DFT results

Measurements on unstrained LiPb (Pm-3m) find a volume of 21.84 Å³/atom (diffraction).
Task: estimate the revPBE result for beta-LiPb in Pm-3m (uniaxial [110] strain of -1.2%).
Answer: cell volume per atom 23.5 A^3/atom

Q: What does SevenNet-l3i5 (machine-learned potential) give for orthorhombic Pt10In2CS in Pmmm?
A: The enthalpy of formation is 0.01 eV per atom.

As measured, Pt (Fm-3m) has a volume of 15.08 Å³/atom (diffraction).
Task: estimate the GFN1-xTB (tight binding) result for fcc platinum.
Answer: cell volume per atom 17.3 A^3/atom

Q: What does SevenNet-0 (machine-learned potential) give for trigonal ordered AlAs0.5P0.5 in P3m1 (under biaxial strain of -1.5% in the (10-10) plane)?
A: The lowest optical-branch frequency at the BZ center (negative for an imaginary mode) is 93.16 1/cm.

Q: What does PBE+D3(BJ) give for 2H-SnS2 in P-3m1 (+0.5% uniaxial strain along [1-100])?
A: The strain energy per atom is 0.183 meV/atom and the axial stress under uniaxial loading (tensile positive) is 0.566 GPa.

Task: estimate the PBE result for hexagonal Ag9InSn2 in P-6m2 (ε_biax = +2.4% in the (11-20) plane, all other strains zero).
Answer: mean distance to the closest neighbouring atom 2.981 Å, minimum distance from Ag to its nearest neighbors 2.943 Å and distance from Ag to its farthest first-shell neighbor 3.205 Å

Task: estimate the PBE+D3(BJ) result for tetragonal Ga2AlPAs2 in I-4m2 (uniaxial [100] strain of -0.75%).
Answer: calculated minimum direct band gap 1.311 eV

Task: estimate the CHGNet 0.3.0 (machine-learned potential) result for Pb2SeS in P4/mmm (+2.4% uniaxial strain along [001]).
Answer: cell volume per atom 28.7 A^3/atom

Q: What does B3PW91 give for trigonal In2AlAsSb2 in P3m1 (pressurized to 2 GPa)?
A: The calculated electronic band gap is 0.55 eV.

Q: What does PET-MAD-S 1.6 (machine-learned potential) give for Pt2GeSi in Pmc21 (+1.2% uniaxial strain along [001])?
A: The strain energy per atom is 0.699 meV/atom and the axial stress under uniaxial loading (tensile positive) is 1.222 GPa.

Q: What does RPBE give for an ultrathin sheet of CuSnO2 (ε_biax = +2.4% in plane) (remark: doubtful)?
A: The work function φ is 5.16 eV.

Task: estimate the MACE-MPA-0 (machine-learned potential) result for theta-alumina (strained +1.12% in shear between [001] and [010]).
Answer: strain energy per atom 0.248 meV/atom and shearing stress 0.731 GPa